First-principles data

crystal, space group, system, measured, functional, result
MoWO5, "I4mm, No. 107", 3 GPa, -, GGA-PBE, unit cell dimension a 5.255 Å; unit-cell edge length c 8.917 Å; crystal density 4.853 g/cm^3; nearest-neighbor distance averaged over all atoms 1.871 Å; average distance from the Mo site to its 5 nearest neighbors 1.892 Å
fcc indium, -, -, "In (face-centred tetragonal, I4/mmm): density = 7.31 g/cm³ (293 K)", GGA-PBEsol, unit cell dimension a 4.679 Å; crystal density 7.445 g/cm^3; nearest-neighbor distance averaged over all atoms 3.308 Å
CsPbBr2Cl, P4/mmm, +2% biaxial strain in the (110) plane, -, DFT-LDA, unit cell dimension a 5.792 Å; unit-cell edge length c 5.621 Å; crystal density 4.719 g/cm^3; nearest-neighbor distance averaged over all atoms 3.085 Å; d_min(Cs–first shell) 4.011 Å; distance from Cs to its farthest first-shell neighbor 4.178 Å
diamond-cubic Ge, Fd-3m, -, "a = 5.658 Å (diamond, table headed low temperature), density = 5.36 g/cm³ (298 K)", r²SCAN, unit cell dimension a 5.678 Å; crystal density 5.272 g/cm^3; nearest-neighbor distance averaged over all atoms 2.458 Å
Sb2Te3 (antimony telluride), -, sheet, -, GGA-PBE, unit cell dimension a 4.314 Å; nearest-neighbor distance averaged over all atoms 3.053 Å; vertical distance between the top and bottom atoms 7.406 Å; d_min(Sb–first shell) 3.018 Å; distance from Sb to its farthest first-shell neighbor 3.194 Å
CaRuO2Se, "P4/mmm, No. 123", 5 GPa, -, GGA-PBE, unit cell dimension a 3.883 Å; unit-cell edge length c 5.146 Å; crystal density 5.397 g/cm^3; nearest-neighbor distance averaged over all atoms 2.228 Å; d_min(Se–first shell) 2.573 Å; distance from Se to its farthest first-shell neighbor 2.745 Å
ZrS2 (zirconium disulfide), "P2_1/c, No. 14", +0.8% (010) biaxial strain, unstrained ZrS2 (P-3m1): density = 3.82 g/cm³ (pycnometry), GGA-PBEsol, unit cell dimension a 6.081 Å; unit-cell edge length b 6.299 Å; unit-cell edge length c 6.344 Å; crystal density 4.302 g/cm^3; nearest-neighbor distance averaged over all atoms 2.514 Å; d_min(S–first shell) 2.463 Å
TiVSi4, "F222, No. 22", -1% (100) biaxial strain, -, r²SCAN, unit cell dimension a 4.681 Å; unit-cell edge length b 8.010 Å; unit-cell edge length c 8.322 Å; crystal density 4.495 g/cm^3; nearest-neighbor distance averaged over all atoms 2.469 Å; d_min(Si–first shell) 2.460 Å
YSc2AlN4, C2/m, +2% biaxial strain in the (100) plane, -, GGA-PBE, unit cell dimension a 10.53 Å; unit-cell edge length b 3.263 Å; unit-cell edge length c 5.703 Å; crystal density 4.502 g/cm^3; nearest-neighbor distance averaged over all atoms 2.214 Å; d_min(Y–first shell) 2.357 Å
Ta3VO8, P2/m, -, -, GGA-PBE, unit cell dimension a 4.834 Å; unit-cell edge length b 3.000 Å; unit-cell edge length c 9.709 Å; crystal density 8.514 g/cm^3; nearest-neighbor distance averaged over all atoms 1.992 Å; cell angle beta (conventional cell) 90.19 degrees
PtNi3Ge2Si2, Pm, -, -, GGA-PBEsol, unit cell dimension a 5.303 Å; unit-cell edge length b 3.472 Å; unit-cell edge length c 5.784 Å; crystal density 8.930 g/cm^3; nearest-neighbor distance averaged over all atoms 2.324 Å; cell angle beta (conventional cell) 90.61 degrees
Cr4Ga4Al13, "F-43m, No. 216", -, -, GGA-PBE, unit cell dimension a 11.09 Å
ordered W0.75Mo0.25Se2, "Pmm2, No. 25", 6 GPa, -, PBE+D3(BJ), unit cell dimension a 3.221 Å; unit-cell edge length b 12.20 Å; unit-cell edge length c 5.579 Å; crystal density 9.693 g/cm^3; nearest-neighbor distance averaged over all atoms 2.512 Å; d_min(Se–first shell) 2.508 Å
ordered In0.5Ga0.5N, "P-4m2, No. 115", -, -, DFT-LDA, unit cell dimension a 3.308 Å; unit-cell edge length c 4.746 Å; crystal density 6.794 g/cm^3; nearest-neighbor distance averaged over all atoms 1.997 Å
Hf2TiMoSi4, Pmmm, -, -, GGA-PBE, unit cell dimension a 3.701 Å; unit-cell edge length b 4.595 Å; unit-cell edge length c 7.546 Å; crystal density 7.934 g/cm^3; nearest-neighbor distance averaged over all atoms 2.607 Å; d_min(Si–first shell) 2.560 Å
Mo2ReS5Se, "P3m1, No. 156", -, -, PBE+D3(BJ), unit cell dimension a 3.189 Å; unit-cell edge length c 17.93 Å; crystal density 6.491 g/cm^3; nearest-neighbor distance averaged over all atoms 2.411 Å; d_min(Se–first shell) 2.519 Å; distance from Se to its farthest first-shell neighbor 2.519 Å
Sn4GeS3Te2, "Cm, No. 8", -, -, GGA-PBEsol, unit cell dimension a 7.203 Å; unit-cell edge length b 4.158 Å; unit-cell edge length c 17.24 Å; crystal density 5.839 g/cm^3; nearest-neighbor distance averaged over all atoms 2.852 Å; cell angle beta (conventional cell) 98.04 degrees
LiCo6P4, "P-6m2, No. 187", -, -, GGA-PBE, unit cell dimension a 6.533 Å; unit-cell edge length c 3.331 Å
Co3Ni4Ge4, "P3m1, No. 156", +0.5% (11-20) biaxial strain, -, GGA-PBEsol, unit cell dimension a 3.930 Å; unit-cell edge length c 9.864 Å; crystal density 8.881 g/cm^3; nearest-neighbor distance averaged over all atoms 2.341 Å; d_min(Co–first shell) 2.261 Å; distance from Co to its farthest first-shell neighbor 2.609 Å
SrPd2As2, I4/mmm, at 2 GPa, "SrPd2As2 (I4/mmm) at ambient pressure: a = 4.383, c = 10.179 Å", DFT-LDA, unit cell dimension a 4.291 Å; unit-cell edge length c 10.10 Å; crystal density 8.043 g/cm^3; nearest-neighbor distance averaged over all atoms 2.651 Å; d_min(Pd–first shell) 2.498 Å; distance from Pd to its farthest first-shell neighbor 2.498 Å
AgIn2Sn, "Cmmm, No. 65", -, -, DFT-LDA, unit cell dimension a 3.187 Å; unit-cell edge length b 5.482 Å; unit-cell edge length c 10.33 Å; crystal density 8.399 g/cm^3; nearest-neighbor distance averaged over all atoms 2.924 Å
Sc2InGaSe6, "R3, No. 146", -2% (0001) biaxial strain, -, GGA-PBEsol, unit cell dimension a 6.583 Å; unit-cell edge length c 18.45 Å; crystal density 5.383 g/cm^3; nearest-neighbor distance averaged over all atoms 2.600 Å; d_min(Se–first shell) 2.568 Å; distance from Se to its farthest first-shell neighbor 2.815 Å
Hg4ZnSe5, R3m, +0.5% biaxial strain in the (0001) plane, -, GGA-PBEsol, unit cell dimension a 4.291 Å; unit-cell edge length c 52.32 Å; crystal density 7.540 g/cm^3; nearest-neighbor distance averaged over all atoms 2.596 Å; d_min(Zn–first shell) 2.442 Å; distance from Zn to its farthest first-shell neighbor 2.558 Å
Ba2HgB2O6, "R-3m, No. 166", 5 GPa, -, GGA-PBE, unit cell dimension a 5.467 Å; unit-cell edge length c 17.57 Å; crystal density 6.496 g/cm^3; nearest-neighbor distance averaged over all atoms 1.729 Å; d_min(Ba–first shell) 2.777 Å; distance from Ba to its farthest first-shell neighbor 3.193 Å
MgZn6O7, "C2/m, No. 12", -2.4% strain applied along the [010] axis, -, GGA-PBEsol, unit cell dimension a 13.28 Å; unit-cell edge length b 2.946 Å; unit-cell edge length c 7.433 Å; crystal density 6.522 g/cm^3; nearest-neighbor distance averaged over all atoms 2.108 Å; d_min(Zn–first shell) 2.110 Å
arsenopyrite iron arsenic sulfide, -, -2.25% (001) biaxial strain, "FeAsS (P21/c): a = 5.761, b = 5.684, c = 5.767 Å (single crystal, 298 K, single-crystal X-ray diffraction, on the paper's own axes); unstrained FeAsS (arsenopyrite, P21/c): density = 6.1 g/cm³ (specific gravity)", GGA-PBEsol, unit cell dimension a 5.528 Å; unit-cell edge length b 5.461 Å; unit-cell edge length c 5.701 Å; crystal density 6.751 g/cm^3; nearest-neighbor distance averaged over all atoms 2.185 Å; d_min(As–first shell) 2.295 Å
SrAgOF, "P4/nmm, No. 129", -, -, GGA-PBE, unit cell dimension a 3.833 Å; unit-cell edge length c 8.728 Å; crystal density 5.970 g/cm^3; nearest-neighbor distance averaged over all atoms 2.496 Å; d_min(F–first shell) 2.451 Å; distance from F to its farthest first-shell neighbor 2.710 Å
CuCrO2, C2/m, at 20 GPa, -, GGA-PBEsol, unit cell dimension a 4.548 Å; unit-cell edge length b 2.822 Å; unit-cell edge length c 5.947 Å; crystal density 6.584 g/cm^3; nearest-neighbor distance averaged over all atoms 1.833 Å; d_min(Cu–first shell) 1.804 Å
MnP-type nickel monosilicide, -, +0.8% (001) biaxial strain, "NiSi (Pnma): a = 5.15, b = 3.35, c = 5.6 Å (powder, X-ray diffraction, on the paper's own axes); unstrained NiSi (orthorhombic, Pnma): density = 5.97 g/cm³ (calculated from X-ray lattice constants)", GGA-PBEsol, unit cell dimension a 5.130 Å; unit-cell edge length b 3.406 Å; unit-cell edge length c 5.471 Å; crystal density 6.030 g/cm^3; nearest-neighbor distance averaged over all atoms 2.273 Å; d_min(Si–first shell) 2.273 Å
Hf2ZrTiO8, "P-42m, No. 111", +0.75% (001) biaxial strain, -, GGA-PBEsol, unit cell dimension a 5.075 Å; unit-cell edge length c 5.016 Å; crystal density 8.021 g/cm^3; nearest-neighbor distance averaged over all atoms 1.992 Å; d_min(Zr–first shell) 2.083 Å; distance from Zr to its farthest first-shell neighbor 2.348 Å
Sr2Fe2F9, "P2_1, No. 4", -, -, PBE+U, unit cell dimension a 5.771 Å; unit-cell edge length b 7.599 Å; unit-cell edge length c 8.704 Å; cell angle beta (conventional cell) 92.40 degrees
Zr3Al3C5, P63/mmc, at 4.5 GPa, "Zr3Al3C5 (P63/mmc) at ambient pressure: a = 3.347, c = 27.642 Å (powder, X-ray diffraction), density = 5.02 g/cm³ (ceramic)", r²SCAN, unit cell dimension a 3.326 Å; unit-cell edge length c 27.41 Å; crystal density 5.243 g/cm^3; nearest-neighbor distance averaged over all atoms 2.128 Å; d_min(Zr–first shell) 2.291 Å; distance from Zr to its farthest first-shell neighbor 2.475 Å